Computed values

Crystal & Space group & Case & Functional & Remark & Result & measured \\
\hline
TiO2-II & Pbcn & (100) surface, 9.1 Å film & PBE0 & - & calculated E$_g$ (direct) 4.796 eV & bulk TiO2 (anatase, I41/amd): smallest direct gap 3.98 eV (experiment quoted from earlier work) \\
BiSbTe$_3$ & R3m, rhombohedral & nanosheet, N = 2 layers & PBE0@PBE & - & calculated E$_g$ 1.14 eV & - \\
GaBSb2 & P3m1 & - & PBEsol & - & unit-cell parameter a 3.970 Å; cell parameter along the c axis 6.703 Å & - \\
ScAlN$_2$ & P3m1, trigonal & selenium substituting for nitrogen (site 2 of 6), 1 of 18 replaced & r2SCAN & - & calculated widest DOS gap near the Fermi level E$_F$ 3.034 eV; calculated gap between the highest occupied and lowest unoccupied levels 0.000 eV & - \\
rhombohedral Sb(11-20) slab & R-3m, rhombohedral & 10.9 Å thick film & PBEsol+D3(BJ) & doubtful: it includes the strain energy of another functional's geometry & E$_{surf}$ 0.83 J m⁻² & - \\
Li$_2$SrHfGe$_2$ & P-62m, hexagonal & - & PBE & - & unit-cell parameter a 6.929 Å; cell parameter along the c axis 8.879 Å & - \\
TiHfCN & P4/mmm, tetragonal & - & PET-OMat-S (machine-learned potential) & without LO-TO splitting & ω$_{max}$(Γ) 610 cm-1 & - \\
ferroelectric NaNO$_2$ & - & zirconium substituting for sodium, 1 of 8 replaced & PBEsol & - & net spin magnetic moment per cell 2.994 μ_B; maximum atom-resolved spin moment 0.380 μ_B & - \\
Zn$_2$SeTe(11-20) slab & P3m1, trigonal & 4.1 Å thick film & WC & - & EA 2.95 eV & - \\
In$_2$AlP$_2$As & P3m1, trigonal & - & PBE & - & calculated widest DOS gap near the Fermi level E$_F$ 0.842 eV; calculated gap between the highest occupied and lowest unoccupied levels 0.842 eV & - \\
Fe & - & (001) film, about 13 Å thick, with Mo for the outermost Fe & WC & - & electronic density of states near the Fermi level (within about 0.2 eV) 0.962 states/eV per atom; spin polarization near the Fermi level 17.66 %; maximum atom-resolved spin moment 2.450 μ_B & - \\
CdCl$_2$ & - & indium substituting for cadmium in a sheet, 25% In-doped & PBEsol & doubtful & net spin magnetic moment per cell 0.125 μ_B; maximum atom-resolved spin moment 0.049 μ_B & - \\
HfTi3O8 & I-42m & - & PBEsol & - & heat of formation -3.14 eV per atom & - \\
AuAgIn & R3m, rhombohedral & - & LDA & - & volume 18.1 Å3/atom & - \\
SiGe(001) slab & C2/m, monoclinic & H-terminated 20.1 Å slab & PBE & doubtful: it includes the strain energy of another functional's geometry & surface energy referenced to the bulk and molecular H$_2$ 0.386 J m⁻² & - \\
WMoS2Se2 & Cm & - & HSE06@PBE & - & calculated E$_g$ (direct) 1.924 eV & WMoS2Se2 (alloy, P63/mmc): optical gap 1.74 eV (nanostructure, UV-Vis absorbance) \\
CuSn$_4$ & Ccce, orthorhombic & - & PBEsol & - & volume 23.3 Å3/atom & - \\
GaAl$_3$N$_4$ & Pm, monoclinic & carbon substituting for nitrogen (site 1 of 4), 1 of 16 replaced & PBE & - & unit-cell parameter a 5.081 Å; cell length b 3.172 Å; cell parameter along the c axis 5.474 Å; ⟨d$_{NN}$⟩ (dopant site, 4-fold coordination) 1.977 Å; ΔV/V (per-atom volumes) 1.058 % & - \\
KTaO3 & Pm-3m & neutral O vacancy, 40-atom cell, from the pure elements & r2SCAN & - & energy of formation 6.56 eV & - \\
Cu$_3$In$_2$AlO$_6$ & C2/m, monoclinic & - & MACE-MPA-0+D3(BJ) (machine-learned potential) & - & bulk modulus K 137 GPa & - \\
Ge3Si & P-1 & neutral Ge vacancy (site 6 of 6), 32-atom cell, Ge-rich & PBE & - & energy of formation 2.47 eV & - \\
Li2CdSiGe2 & R3m, no. 160 & (11-20) facet, 4.3 Å film & PET-OMat-S (machine-learned potential) & - & E$_{surf}$ 0.39 J m⁻² & - \\
ZnSnO3 & C2/m & (100) surface, 12.6 Å film & optB86b-vdW+U & - & calculated E$_g$ 0.74 eV & ZnSnO3 (phase not stated): band gap 3.5 eV (1e+20 carriers per cm³) \\
TaRe(100) slab & Cmmm, orthorhombic & 11.0 Å thick film & PBEsol & doubtful: it includes the strain energy of another functional's geometry & E$_{surf}$ 3.77 J m⁻² & - \\